Computed values

* orthorhombic InGa2N2Sb (Imm2): DFT-PBEsol lattice constant a 3.185 Å, lattice constant b 12.17 Å, lattice constant c 5.262 Å, density 6.577 g/cm³, mean distance to the nearest neighbour 2.155 Å, shortest distance from Ga to its first shell of neighbours 1.913 Å
* orthorhombic Co6GeSi5 (Pmm2), -2.25% uniaxial strain along [001]: DFT-PBEsol lattice constant a 2.748 Å, lattice constant b 3.433 Å, lattice constant c 14.01 Å, density 7.118 g/cm³, mean distance to the nearest neighbour 2.311 Å, shortest distance from Ge to its first shell of neighbours 2.361 Å
* alpha-quartz SiO2, +1.6% biaxial strain in the (0001) plane: DFT (LDA) lattice constant a 4.929 Å, lattice constant c 5.335 Å, density 2.666 g/cm³, mean distance to the nearest neighbour 1.604 Å, shortest distance from O to its first shell of neighbours 1.604 Å, longest distance from O to its first shell of neighbours 1.608 Å; vs measured: unstrained SiO2 (P3221): a = 4.913, c = 5.405 Å (diffraction); unstrained SiO2 (quartz, P3121): density 2.7 g/cm³ (298 K)
* AlB2N3 (Fmm2), at 1 GPa: rev-vdW-DF2 lattice constant a 2.677 Å, lattice constant b 6.557 Å, lattice constant c 14.32 Å, density 2.395 g/cm³, mean distance to the nearest neighbour 1.496 Å, shortest distance from B to its first shell of neighbours 1.429 Å
* rhombohedral Li4Fe3CoO8 (R-3m), -1% uniaxial strain along [0001]: DFT-PBEsol lattice constant a 5.778 Å, lattice constant c 14.26 Å, density 4.620 g/cm³, mean distance to the nearest neighbour 1.994 Å, shortest distance from Co to its first shell of neighbours 1.934 Å, longest distance from Co to its first shell of neighbours 1.934 Å
* cubic La5Mn3In2 (I2_13): DFT-PBE lattice constant a 10.35 Å
* SnWO5 (Pmm2): DFT-PBE lattice constant a 3.845 Å, lattice constant b 7.754 Å, lattice constant c 6.273 Å, density 6.794 g/cm³, mean distance to the nearest neighbour 1.885 Å
* orthorhombic BaWO4 (Cmcm): DFT (r2SCAN) lattice constant a 3.965 Å, lattice constant b 14.48 Å, lattice constant c 5.944 Å, density 7.494 g/cm³, mean distance to the nearest neighbour 2.018 Å, shortest distance from W to another atom 1.812 Å; vs measured: BaWO4 (tetragonal, I41/a): density 6.35 g/cm³
* monoclinic AlInGa4As6 (Cm), +2.4% biaxial strain in the (001) plane: DFT-PBEsol lattice constant a 7.189 Å, lattice constant b 12.45 Å, lattice constant c 6.967 Å, density 4.937 g/cm³, mean distance to the nearest neighbour 2.477 Å, shortest distance from Al to its first shell of neighbours 2.453 Å
* W2Mo2BP (P21), +1.5% uniaxial strain along [100]: DFT (r2SCAN) lattice constant a 5.616 Å, lattice constant b 5.012 Å, lattice constant c 6.276 Å, density 11.78 g/cm³, mean distance to the nearest neighbour 2.283 Å, shortest distance from W to its first shell of neighbours 2.249 Å
* monoclinic W3CrO12 (Cm), at 5 GPa: DFT (r2SCAN) lattice constant a 10.50 Å, lattice constant b 10.54 Å, lattice constant c 3.845 Å, density 6.207 g/cm³, mean distance to the nearest neighbour 1.755 Å, mean distance from the Cr site to its 6 nearest neighbours 1.863 Å
* Te2SeO9 (P-3m1), at 12 GPa: DFT-PBE lattice constant a 5.212 Å, lattice constant c 6.382 Å, density 5.289 g/cm³, mean distance to the nearest neighbour 1.813 Å, shortest distance from Se to its first shell of neighbours 1.773 Å, longest distance from Se to its first shell of neighbours 1.773 Å